First-principles data

Pt6HgIn5 in Imm2, pair: Hg In
functional: PET-MAD, in a cluster expansion on structures that the potential relaxed and DFT didn't
antisite fraction at 1000 K from an MLIP-based cluster expansion: 83.3 %
energy of ordering from the cluster expansion of a machine-learned force field: 2 meV per atom

sodium hydride in #194
functional: r²SCAN
formation energy with respect to competing phases: 37 meV per atom

AlB2-type hafnium diboride
functional: r²SCAN
solar absorption efficiency of a flat surface: 45 %
−ε′/ε″ (633 nm): 0.00
reflectivity R(λ = 633 nm): 53 %
polarization contrast in reflectance at 633 nm: 0 points
principal plasma energy ratio ħω_p,mid/ħω_p,max: 1

Ca2InS2I3 in C2/m
functional: r²SCAN
average volume per atom: 37 A^3/atom

aluminum phosphate in #9
functional: r²SCAN+rVV10
εs: 4
lab value: AlPO4 (phase not stated): static permittivity 3 (microwave dielectric ceramic)

Os2CuBe7Si2 in #160
functional: r²SCAN
magnetization M: 0.0 μB/atom

CdPtF6 in #148
functional: r²SCAN
average volume per atom: 14 A^3/atom
lab value: volume 13.82 Å³/atom (diffraction)

WTcIr2 in #25, compare: structure
functional: LDA against the same structure
relative energy ΔE_LDA with respect to the trial's reported lower-energy structure: 23 meV per atom

dilithium hydrogen phosphate in #4
functional: HSE06
calculated bandgap energy: 7.3 eV

CsTaWO6 in Ima2
functional: r²SCAN
calculated bandgap energy: 3.5 eV
lab value: CsTaWO6 (alloy, Fd-3m): band gap 3.5 eV (diffuse reflectance)

ZrVO3(PO4) in #14
functional: r²SCAN
average volume per atom: 19 A^3/atom

CuGaAl in #129
functional: r²SCAN
calculated bandgap energy: 0.0 eV

LiPtIn2 in #225
functional: r²SCAN, for the best-conducting or the mean polarisation
remark: above a zero of ε1 at 1.92 eV that is too damped to count
lowest plasmon energy (best-conducting or mean polarization): 12.35 eV

NaHg2 in #191
functional: r²SCAN, for the best-conducting or the mean polarisation
lowest plasmon energy (best-conducting or mean polarization): 2.50 eV

Pb2Si2PoO8 in #166
functional: r²SCAN+rVV10
theoretical density: 7.77 g cm⁻³
formation energy with respect to competing phases: 107 meV per atom
crystal binding energy relative to isolated atoms: 5.17 eV/atom

PdPtP4 in #14
functional: r²SCAN+rVV10
frequency of the lowest-lying optical mode: 61 cm-1
highest Γ-point phonon frequency including LO–TO splitting: 516 cm-1